First-principles data

With r²SCAN, we obtain for Ni-diopside (CaNiSi2O6) a cell volume per atom of 10.9 Å3/atom. In the lab, CaNiSi2O6 (C2/c) shows a volume of 10.89 Å³/atom (diffraction). Calculations on LiZn2InTe4 (I-4) with HSE yield a cell volume per atom of 30.8 Å3/atom.